First-principles data

DFT (r2SCAN) predicts that monoclinic Hf3ZrO (space group Cm) has a calculated density of 11.49 g cm⁻³, a signed distance to the hull of all other phases (positive above) of 59 meV atom⁻¹, an energy of cohesion of 6.67 eV/atom and a D(EF) of 0.53 per eV per atom.

DFT (r2SCAN) gives tetragonal La5RuTe4 (space group I4/m) a formation energy per atom of -1.53 eV/atom.

DFT (r2SCAN) predicts that orthorhombic Sr6Cd5 (space group Immm) has a K0 of 23 GPa.

DFT (r2SCAN) gives hexagonal NbS (space group P-6m2) a modulus of rigidity of 106 GPa and a modulus of elasticity in tension of 269 GPa.

r2SCAN+rVV10 predicts that monoclinic Zn2Sn2As3N (space group C2) has an elongation of the crystal's equilibrium form of 1.03, a flatness of the Wulff polyhedron of 1.092, a fraction of the Wulff shape covered by the predominant {hkl} family of 22 %, a mean specific surface energy of the Wulff polyhedron of 0.83 J/m^2, an energy of formation of a 5 nm nanocrystal of 0.003 eV/atom and a sphericity of the equilibrium crystal shape of 0.95.

DFT (r2SCAN) gives a (100)-oriented surface of tetragonal PdInSb (space group P4_2/mmc) a γ_surf of 0.59 J/m^2.

DFT (r2SCAN) gives the (121) surface of Pt3Cd2 (space group P4/m) a workfunction of 4.84 eV.

DFT (r2SCAN) gives monoclinic Pd7Se2 (space group P2_1/c) a calculated density of 10.53 g cm⁻³, a signed distance to the hull of all other phases (positive above) of 17 meV atom⁻¹, an energy of cohesion of 3.92 eV/atom and a D(EF) of 0.48 per eV per atom.

DFT (r2SCAN) gives orthorhombic Sc2Mo4Al3C3 (space group Cmcm) a calculated density of 5.77 g cm⁻³, a signed distance to the hull of all other phases (positive above) of -14 meV atom⁻¹, an energy of cohesion of 5.81 eV/atom and a D(EF) of 0.56 per eV per atom.

Measurements on Cu3VO4 (I-42m) find an optical gap of 1.17 eV (roughly, at an unstated temperature, by diffuse reflectance, on a powder). DD-RSH-CAM with spin-orbit coupling gives tetragonal Cu3VO4 (space group I-42m) a computed VBM–CBM gap of 2.37 eV.

hybrid DFT (HSE06) gives LaAgOS (space group P4/nmm) a computed VBM–CBM gap of 2.41 eV.

DFT (r2SCAN) gives a (02-21)-oriented surface of rhombohedral CaTiO3 (space group R3c) a γ_surf of 1.33 J/m^2.

DFT (r2SCAN) predicts that a (31-1)-oriented surface of monoclinic Rh2In5 (space group C2/m) (remark: on (31−1), next to Rh) has a r2SCAN activation energy for dissociation of adsorbed H2 of 0.00 eV and an energy of dissociatively adsorbed H2 with adjacent fragments, using the r²SCAN functional of -0.43 eV.

When BeS (F-43m) is measured, the band gap is 5.5 eV. r2SCAN+rVV10 predicts that zinc-blende BeS (space group F-43m) has a computed VBM–CBM gap of 3.54 eV.

r2SCAN+rVV10 predicts that the neutral Cd vacancy (VCd) in trigonal Cd5TeSe4 (space group P3m1) has a vacancy-induced change in total magnetic moment of 0.00 Bohr magnetons.

DFT (r2SCAN) gives monoclinic Ag2TeO4 (space group C2/c) an ε_elec from r2SCAN of 5.44.

DFT (r2SCAN) gives the neutral Cu vacancy (VCu) in orthorhombic CuInSeS (space group I2_12_12_1) (Cu-rich conditions) a formation enthalpy of 0.44 eV.

DFT (r2SCAN) predicts that hexagonal Ta2Ni3Ge (space group P6_3/mmc) has a calculated density of 12.80 g cm⁻³, a signed distance to the hull of all other phases (positive above) of 27 meV atom⁻¹, an energy of cohesion of 5.99 eV/atom and a D(EF) of 0.51 per eV per atom.

Experiment gives YOF (R-3m) a density of 5.23 g/cm³ (rhombohedral, powder, X-ray density, X-ray diffraction). DFT (r2SCAN) predicts that rhombohedral YOF (space group R-3m) has a calculated density of 5.23 g cm⁻³, a signed distance to the hull of all other phases (positive above) of -28 meV atom⁻¹ and an energy of cohesion of 6.82 eV/atom.

DFT (r2SCAN) gives orthorhombic Ca4N2S (space group Cmcm) a K0 of 71 GPa.

DFT (r2SCAN) gives a (001)-oriented surface of monoclinic Y2FeCrO6 (space group P2_1/c) a γ_surf of 1.52 J/m^2.

hybrid DFT (HSE06) gives CuMg8Cd16Zn7Se32 (space group C2) a computed VBM–CBM gap of 0.83 eV.

DFT (r2SCAN) predicts that the neutral La vacancy (VLa) in monoclinic CaLa8Ir4 (space group C2/m) has a vacancy-induced change in total magnetic moment of 0.17 Bohr magnetons.

r2SCAN+U predicts that monoclinic HfV3O9 (space group Cc) (remark: the magnetic order is undecided) has a highest magnetic moment on any atom of 0.58 Bohr magnetons, a spontaneous magnetization of 0.05 T and an energy advantage of parallel spin alignment over the best alternative arrangement of 0.0 meV per magnetic atom.